At the PBEsol+SOC level, HfThCl8 (space group I-4m2) shows a calculated E_g of 3.15 eV.
At the r2SCAN+rVV10+SOC level, trigonal ZrPt₂S₂Te₄ (space group P3m1, no. 156) (+0.75% (0001) biaxial strain) shows a calculated E_g of 0.00 eV.
At the r2SCAN level, tetragonal Au₂NiSn (space group P4/mmm, no. 123) shows a calculated E_g of 0.00 eV.
At the HSE06 level, monoclinic ScGaN₂ (space group Cm, no. 8) (uniaxial [010] strain of +2%, laterally clamped) shows a calculated E_g of 2.85 eV.
According to HSE06, rhombohedral Zr₂CO (space group R3̄m, no. 166) (uniaxially strained by -0.5% along [0001]) has a calculated E_g of 0.00 eV.
According to HSE06, Zn2Y6Ga3Si (space group I4mm) has a calculated E_g of 0.00 eV.
At the HSE06 level, tetragonal Ti₃MoSi₂ (space group P4/mmm, no. 123) shows a calculated E_g of 0.00 eV.
As measured, Ba2BiNbO6 (double perovskite, R-3) has a band gap of 2.8 eV (film, 300 K, UV-vis-NIR absorption). At the HSE06 level, monoclinic Ba₂BiNbO₆ (space group C2/m, no. 12) (uniaxially strained by +1.6% along [001]) shows a calculated E_g of 3.03 eV.
According to LDA, AgCu (space group P4/nmm) (on the lattice of RhCu) has a calculated E_g of 0.00 eV.
According to r2SCAN, trigonal Na₃In₃SeS₅ (space group P31m, no. 157) (0.5 GPa) has a calculated E_g of 2.36 eV.
At the LDA level, orthorhombic GaAl₂PBi₂ (space group Imm2, no. 44) shows a calculated E_g of 0.00 eV.
According to r2SCAN, HgCu (space group R-3m) has a calculated E_g of 0.00 eV.
At the GLLB-SC level, sinoite (Si₂N₂O) (+4.5% (001) biaxial strain) shows a calculated E_g of 7.24 eV.
According to DD-r2SCANH, monoclinic Cs₃RbK₂Au₃Cl₃ (space group Cm, no. 8) has a calculated E_g of 4.50 eV.
At the PBEsol level, orthorhombic GeSiO₄ (space group Cmmm, no. 65) (+2% (001) biaxial strain) shows a calculated E_g of 2.80 eV.
Experimentally, Na3Sb (hexagonal, P63/mmc) has a band gap of 1.1 eV (n-type photocathode). According to GW (G₀W₀@HSE06), hexagonal Na₃Sb (4 GPa) has a calculated E_g of 1.92 eV.
According to PBEsol, Ruddlesden-Popper Rb₃Cd₂Cl₇ has a calculated E_g of 2.46 eV.
According to PBEsol+U, tetragonal BeAg₂TiO₄ (space group I4̄2m, no. 121) has a calculated E_g of 1.20 eV.
According to HSE06, NaLiTe (space group P-62m) has a calculated E_g of 3.15 eV.
According to PBEsol+DMFT, trigonal Rh₃NiGa₂ (space group P3̄m1, no. 164) has a calculated E_g of 0.00 eV.
According to HSE06, cubic ScPdNi₄ (space group F4̄3m, no. 216) (uniaxially strained by -1.5% along [110]) has a calculated E_g of 0.00 eV.
At the r2SCAN level, hexagonal Au₃Ni (space group P6₃/mmc, no. 194) shows a calculated E_g of 0.00 eV.
According to HSE06, tetragonal HfPb₂ (space group P4/nmm, no. 129) (constrained to the HfSb₂ lattice) has a calculated E_g of 0.00 eV.
According to HISS, orthorhombic Cd₄SnS₃Se₂ (space group Imm2, no. 44) (constrained to the Pb₄SnS₃Se₂ lattice) (remark: doubtful) has a calculated E_g of 0.98 eV.